Calculated properties

| crystal | space group | system | theory | remark | formation energy [eV/atom] | measured |
|---|---|---|---|---|---|---|
| Sb2S3 | Pnma | atomically thin sheet, 1-layer | LDA | - | -0.22 | - |
| Ag3Cu3In2 | Pmm2 | - | PBE | doubtful: it includes the strain energy of another functional's geometry | 0.18 | - |
| LiH2N | Fddd | - | r²SCAN | - | -0.56 | LiH2N (I-4): formation enthalpy -179.5 kJ/mol, or -0.4651 eV/atom (single crystal, 298 K) |
| MgSn3O4 | Pmm2 | atomically thin sheet, 1-layer | revTPSS | doubtful: it includes the strain energy of another functional's geometry | -1.53 | - |
| TiTaSi4 | P21/m | - | r²SCAN | - | -0.40 | - |
| MoPtS3Se | Pm | - | r2SCAN+rVV10 | doubtful: it includes the strain energy of another functional's geometry | -0.48 | - |
| ScTaO4 | Pc | - | LDA | - | -3.55 | - |
| Ca3BN3 | P4/mmm | - | optB88-vdW | doubtful: it includes the strain energy of another functional's geometry | -1.53 | - |
| normal spinel Mg2SnO4 | - | - | r2SCAN+D3(BJ) | doubtful: it includes the strain energy of another functional's geometry | -2.53 | - |
| TiCoGe | P31m | - | revTPSS | doubtful: it includes the strain energy of another functional's geometry | -0.68 | - |
| Pt3SeS5 | R3 | sheet, 1 layer | LDA | doubtful: it includes the strain energy of another functional's geometry | -0.44 | - |
| HfSiC2 | R3m | - | PBE | - | -0.02 | - |
| SrCd2PSb | P3m1 | - | MACE-MPA-0 (machine-learned potential) | - | -0.53 | - |
| PtAs2 | P-3m1 | - | PBEsol | doubtful: it includes the strain energy of another functional's geometry | -0.19 | PtAs2 (Pa-3): formation enthalpy -175.7 kJ/mol (powder, 298 K, torsion effusion decomposition pressures) |
| ordered Sn0.25Ge0.5Si0.25 | Cm | - | vdW-DF-C09 | - | 0.06 | - |
| MgZn4S4Se | R3m | - | PET-MAD-S 1.6+D3(BJ) (machine-learned potential) | - | -1.11 | - |
| Au4Ag | R-3m | - | PBEsol | - | -0.02 | - |
| In4GaAlAs6 | Cm | - | PBE | - | -0.28 | - |
| HfMoNi2Si8 | P2/m | - | PET-OMat-S (machine-learned potential) | - | -0.25 | - |
| In2GeSiO7 | Cm | - | r²SCAN | doubtful: it includes the strain energy of another functional's geometry | -2.19 | - |
| Nb2CrMnP2 | Pmn21 | - | PBEsol | - | -0.88 | - |
| GaAl2B3As6 | Cm | - | PET-OMat-S (machine-learned potential) | - | -0.05 | - |
| ordered Ga1.5Al0.5O3 | R3 | - | PBEsol | - | -2.25 | - |
| CdCl2-type NiI2 | - | - | rev-vdW-DF2 | not the ground state | -0.41 | formation enthalpy -22.4 kcal/mol, or -0.324 eV/atom (298 K) |